Calculated properties

Compound & Space group & System & Functional & Remark & Atomic volume [Å³/atom] & measured \\
\hline
GeI6Sr2 & R-3m, rhombohedral & - & HSE06+D3(BJ) & - & 39.6 & - \\
Rb2NaBeF6 & Fm-3m & - & mBEEF & - & 14.0 & - \\
ordered Si0.5Sn0.5 & Cm, monoclinic & at 3 GPa & HSEsol & - & 25.1 & - \\
O2Si & P21/c, monoclinic & -1.5% equibiaxial strain in (100) & non-SCC DFTB (tight binding) & - & 13.1 & unstrained O2Si (P3221): volume = 12.58 Å³/atom (298 K, diffraction) \\
Li2S4SnZn & I-42m, tetragonal & - & vdW-DF-C09 & - & 21.1 & - \\
C2NO3Y6 & C2/m, monoclinic & at 2 GPa & r2SCAN & - & 14.7 & - \\
Ca2N2S & C2/c, monoclinic & [010] axis strained uniaxially by +1.6% & SevenNet-l3i5 (machine-learned potential) & - & 17.6 & - \\
AgBaInPd & R3m, rhombohedral & - & WC & - & 26.6 & - \\
ordered In0.8Al0.2As0.2Sb0.8 & R3m, rhombohedral & - & PET-MAD-S 1.6+D3(BJ) (machine-learned potential) & - & 32.0 & - \\
Al5Cr & P6322, hexagonal & - & PBEsol & - & 14.4 & - \\
LaS3TeTl2Y & Pm, monoclinic & - & PET-MAD-S 1.6 (machine-learned potential) & - & 30.5 & - \\
Cu3IrMg6Rh2 & C2/m, monoclinic & at 3 GPa & PET-OMAD-S (machine-learned potential) & - & 14.3 & - \\
N2Sc2Ti & Immm, orthorhombic & - & HISS & - & 12.8 & - \\
Mg2O3Zn & Cc, monoclinic & - & PBEsol & - & 11.9 & - \\
La3S8Y & P1, triclinic & - & optPBE-vdW & doubtful: it relaxed to a cell whose proportions differ from the given one's by over 8% & 26.0 & - \\
BaMg2O8P2 & R-3, rhombohedral & - & PET-OMat-S+D3(BJ) (machine-learned potential) & - & 12.2 & - \\
MgPd2Sr & R-3m, rhombohedral & - & r2SCAN+SOC & - & 23.2 & - \\
BrCoO6Sr & P312, trigonal & - & HSE06 & - & 12.3 & - \\
CuPt-ordered InSb0.5As0.5 & - & - & HISS & - & 31.0 & - \\
Ca3GaO & Pm-3m & +1.6% biaxial strain in the (001) plane & HSEsol & doubtful: the k-mesh, or the interpolation on it, may be too coarse & 21.9 & - \\
Ga6AlAsSb6 & Imm2 & - & HISS & - & 27.5 & - \\
InIr2Ta & Fm-3m, cubic & - & OFR2 & - & 16.4 & - \\
FeTe4Zn3 & P-42m, tetragonal & - & PET-OMat-S (machine-learned potential) & - & 29.4 & - \\
MgYIr2Ga2 & P-3m1 & - & HSE06 & - & 17.5 & - \\
ordered Cd0.5Zn0.5S0.75Te0.25 & R3m, rhombohedral & - & SG4 & - & 23.9 & - \\
Cu2HgIn2Se5 & Cm, monoclinic & - & PBEsol & - & 25.0 & - \\
CdSb2Sr2 & Cmc21, orthorhombic & [001] axis strained uniaxially by +1% & HSE06 & - & 34.3 & - \\
AsBa4Bi3Cd2 & Cm, monoclinic & - & HSE06 & - & 38.3 & - \\
Ge2Hf & Fddd, orthorhombic & - & HSE06 & - & 17.6 & Ge2Hf (Cmcm): volume = 18.03 Å³/atom (diffraction) \\
ordered Hf0.5Ti0.5Ni3 & Cmmm, orthorhombic & - & r2SCAN+rVV10 & - & 12.0 & - \\
ordered Al0.25Ga0.75SF & P3m1, trigonal & - & r2SCAN+D3(BJ) & - & 19.1 & - \\
O6ScSr2Ta & P4/mmm, tetragonal & - & r2SCAN & - & 13.3 & - \\